Ca3AsSb (Pmm2), +1% biaxial strain in the (001) plane
functional: DFT-PBE
strain energy: 1.322 meV atom⁻¹
mean in-plane normal stress in the tension-positive convention: 0.607 GPa

ordered Sc<sub>0.5</sub>Al<sub>0.5</sub>N (#123), +1.6% biaxial strain parallel to (110), zero out-of-plane strain
functional: DFT-PBE
remark: without LO-TO splitting
highest phonon wavenumber at q = 0 (without LO–TO splitting): 580 cm⁻¹

Ta2O5 (Pbam)
functional: DFT (LDA)
mean atomic volume: 16.7 Å^3/atom
measured: Ta2O5 (Pmmm): volume 12.73 Å³/atom (diffraction)

CoPtCu (#156)
functional: MACE-MPA-0 (machine-learned potential)
remark: not the ground state
mean atomic volume: 13.2 Å^3/atom

PbSrZr<sub>2</sub>O<sub>6</sub> (#121)
functional: DFT-PBE
calculated E<sub>g</sub> (direct): 3.404 eV

gallium-I, -2.4% strain applied along the [010] axis
functional: MACE-MPA-0 (machine-learned potential)
minimum optical phonon frequency ω<sub>min</sub> at the Γ point (imaginary modes negative): 58.40 cm⁻¹

GeBiInTe<sub>4</sub>, freestanding sheet
functional: DFT-PBEsol
remark: doubtful
VBM depth below vacuum: 4.37 eV

ordered WSe<sub>0.25</sub>Te<sub>1.75</sub> (#6), +3% (001) biaxial strain
functional: PBE+D3(BJ)
DOS within ~0.4 eV of E<sub>F</sub>: 0.326 states/eV per atom
strain energy: 22.05 meV atom⁻¹
mean in-plane normal stress in the tension-positive convention: 4.798 GPa

dimanganese phosphide (Mn<sub>2</sub>P) (#189), nonmagnetic calculation
functional: DFT-PBEsol
cell length a: 5.597 Å
c lattice constant: 3.531 Å
density: 7.324 g/cm³
average nearest-neighbor distance: 2.205 Å
measured: Mn2P (C22, P-62m): a = 6.059, c = 3.44 Å; Mn2P (P-62m): density 6.333 g/cm³ (X-ray)

cupric oxide (CuO) (#186)
functional: DFT-PBEsol
density: 5.995 g/cm³
average nearest-neighbor distance: 1.898 Å
cell length a: 3.084 Å
c lattice constant: 5.350 Å
mean distance d<sub>avg</sub> of the 4 nearest atoms from the Cu site: 1.931 Å
measured: CuO (C2/c): density 6.4 g/cm³ (293 to 298 K)

LiAg<sub>2</sub>SbI<sub>6</sub> (#83)
functional: PBE+D3(BJ)
remark: without LO-TO splitting
highest phonon wavenumber at q = 0 (without LO–TO splitting): 243 cm⁻¹

MgCo<sub>4</sub>O<sub>5</sub> (#82)
functional: DFT-PBEsol
net magnetization: 1.20 μB per atom

ordered Al<sub>0.75</sub>In<sub>0.25</sub>P (#215), +1% strain applied along the [001] axis
functional: PBE+D3(BJ)
remark: without LO-TO splitting
highest phonon wavenumber at q = 0 (without LO–TO splitting): 435 cm⁻¹

ordered Sc<sub>0.5</sub>Ga<sub>0.5</sub>N (#74)
functional: DFT-PBEsol
mean atomic volume: 10.4 Å^3/atom

lithium (Li) (#229), initially I-43d
functional: DFT-PBEsol
density: 0.567 g/cm³
average nearest-neighbor distance: 2.978 Å
cell length a: 3.439 Å
shortest Li nearest-neighbor distance: 2.978 Å
measured: density 0.534 g/cm³ (at STP), a = 3.5 Å (bcc, 298 K)

Ta<sub>2</sub>AuLi (#47)
functional: MACE-MPA-0 (machine-learned potential)
remark: without LO-TO splitting
highest phonon wavenumber at q = 0 (without LO–TO splitting): 413 cm⁻¹